First-principles data

According to PBEsol, neutral La on the Ca site (next to 12 Ca) in Ca3La2 (R-3m) (35-atom cell, Ca-rich) has a formation energy E_f of 0.36 eV.
According to TM, Sb2SeTe2 (Pnma) has a calculated largest energy gap near the Fermi level of 0.338 eV and a calculated electronic gap between occupied and empty levels of 0.338 eV. As measured, Sb2SeTe2 (alloy, R-3m) has a band gap of 0.38 eV (4.2 K, infrared transmission).
According to rVV10, GeS2 (P21/c) has a bulk modulus B of 19 GPa. In experiments on GeS2 (amorphous), the bulk modulus is 13.5 GPa.
At the HSE06 level, the (1 1 0) surface plane of Al2GeTe (I-42d) (19.0 Å film) shows a calculated band gap of 1.10 eV.
According to r2SCAN, a neutral P vacancy (site 2 of 5) in AlB5P5As (Pm) (24-atom cell, from the pure elements) (remark: doubtful: the cell, or its vacuum, may be too small for this result) has a formation energy E_f of 4.95 eV.
At the PBEsol level, the (1 1 0) surface plane of NbNi2Al (P4/mmm) (17.6 Å film) shows a surface energy σ of 2.20 J m⁻².
According to rev-vdW-DF2, a (001) thin film of TiMoAl4 (about 12 Å thick ({001} on the underlying tetragonal axes), with Nb for the outermost Ti) has a work function Φ of 4.30 eV.
At the HSE06 level, a Tl substitutional on In in K2NaInBr4 (P2/m) (1 in 4) shows an a-axis length of 7.962 Å, a unit cell dimension b of 4.618 Å, a unit cell dimension c of 8.065 Å, a mean dopant-site bond length (CN = 6) of 3.307 Å and a ΔV_atom/V_atom of 0.163 %.
At the r2SCAN level, Y2Cr2CSi2 (C2/m) shows an E_form of -0.56 eV atom⁻¹.
At the r2SCAN level, a neutral missing Ga atom in MgPd4Zn2Ga (P4/mmm) (32-atom cell) shows a mean radial displacement of the defect's first coordination shell (positive outward) of -0.021 Å and a largest host-atom relaxation distance of 0.107 Å.
According to HSE06, B substituting for Zn in a sheet of ZnMoO4 (1 in 6) (remark: doubtful) has an electron affinity (EA) of 4.66 eV.
At the PBEsol level, a neutral missing Zr atom in Pb3Zr2TiO9 (Amm2) (30-atom cell, from the pure elements) shows a formation energy E_f of 13.26 eV.
At the HISS level, neutral Al on the Ir site in Ir2RhAl3 (P4/mmm) (24-atom cell) shows a near-Fermi-level density of states (DOS, window half-width ≈ 0.4 eV) of 0.192 states/eV per atom.
According to PBEsol, CaCu2In (Pmma) has an E_form of -0.25 eV atom⁻¹.
At the r2SCAN+rVV10 level, a neutral missing N atom (next to 3 Al and 1 In) in Sc3In2Al3N8 (P3m1) (48-atom cell, from the pure elements) shows a formation energy E_f of 4.44 eV.
At the HISS level, the (1 0 1) surface plane of Cr2CoB2 (P4/mbm) (6.5 Å film) shows a magnetic moment of 1.36 μ_B/atom.
At the HSE06 level, a neutral O vacancy (6-fold site) in Na6S2O9 (I4/mmm) (34-atom cell, from the pure elements) shows a formation energy E_f of 5.14 eV.
At the PBEsol level, a neutral missing Cd atom (next to 3 Se and 1 Te) in Cd3ZnSe2Te2 (R3m) (32-atom cell, from the pure elements) shows a formation energy E_f of 2.87 eV.
At the PBEsol+DMFT level, Heusler Co2FeSi shows a max. long-lived d moment (PM state) of 2.519 μB and a maximum instantaneous local moment of a d shell of 2.723 μB.
According to HSE06, the (1 0 0) surface plane of Na4InBr5 (I4/m) (19.2 Å film) has a ⟨d_NN⟩ of 2.932 Å, a slab thickness d between the centres of the outermost atoms of 18.14 Å and a shortest nearest-neighbor distance of 2.808 Å.
According to r2SCAN, the (100) surface of LaRhPdIn2 (P4/nmm) (6.8 Å film) has a calculated band gap of 0.00 eV.
According to rVV10, a sheet of La2SeF2Cl2 (R-3m) (1 layer) has a cleaving energy of 0.27 J m⁻².
According to LDA, the (11-20) surface plane of Ru5RhPt2 (P3m1) (5.4 Å film) (remark: doubtful: it includes the strain energy of another functional's geometry) has a surface energy σ of 3.54 J m⁻².
According to PET-OMat-S (machine-learned potential), Hf2Ni2GaBi (I-42d) has a single-crystal elastic constant C44 of 64.93 GPa, an isotropic Poisson ratio (VRH) of 0.258, a longitudinal wave speed c_L in a polycrystal of 4.415 km s⁻¹, an aggregate shear-wave velocity V_S of 2.522 km s⁻¹ and an elastic-constant Debye temperature T_D of 314.8 K.
At the r2SCAN level, a Ta substitutional on Zr in AgFeZr2F11 (C2/m) (1 in 4) shows a calculated largest energy gap near the Fermi level of 1.672 eV and a calculated electronic gap between occupied and empty levels of 0.368 eV.
According to HSE06, a (111) thin film of Cu2P (about 12 Å thick, with Ir for the outermost Cu) has a near-Fermi-level density of states (DOS, window half-width ≈ 0.2 eV) of 0.367 states/eV per atom.
According to r2SCAN+rVV10, a neutral Mg-on-Au antisite (site 3 of 3) in Sr2MgAu4Ge3 (P-4m2) (30-atom cell, from the pure elements) has a formation energy E_f of 1.41 eV.
At the r2SCAN level, Co3NiCu3 (R3m) shows a near-Fermi-level density of states (DOS, window half-width ≈ 0.2 eV) of 0.710 states/eV per atom, a spin polarization near the Fermi level of -61.42 % and a largest atomic spin magnetic moment of 1.946 μB.
According to HSE06+D3(BJ), a Ga substitutional on Sn (next to 6 S) in ZrSnS2Te2 (P3m1) (1 in 8) has a ΔE_sub of -0.18 eV.
According to HSE06, a Mo substitutional on Nb in GaNbO4 (I-4) (1 in 4) has a calculated largest energy gap near the Fermi level of 3.189 eV, a calculated electronic gap between occupied and empty levels of 2.680 eV, a total spin moment per cell of 1 μB and a largest atomic spin magnetic moment of 0.741 μB.
According to rVV10, an In substitutional on Si in SiBiSe3 (R-3) (1 in 6) (remark: doubtful) has a total spin moment per cell of 0.111 μB and a largest atomic spin magnetic moment of 0.012 μB.
According to PET-OMat-S (machine-learned potential), Mn2AuC (R-3m) has a single-crystal elastic constant C44 of 55.23 GPa and an isotropic Poisson ratio (VRH) of 0.333.